Task: estimate the r2SCAN result for CdSc2O4 (space group No. 227).
Answer: cell volume per atom 13.1 A^3/atom

Q: What does CHGNet 0.3.0 (machine-learned potential) give for tetragonal STO (space group No. 140)?
A: The cell volume per atom is 12.3 A^3/atom.
As measured, SrTiO3 (I4/mcm) has a volume of 11.84 Å³/atom (diffraction).

Q: What does MS2 give for AgLiTa2O6 (space group No. 146)?
A: The cell volume per atom is 11.5 A^3/atom.

Q: What does rev-vdW-DF2 give for TiBNP (space group No. 187)?
A: The cell volume per atom is 12.1 A^3/atom.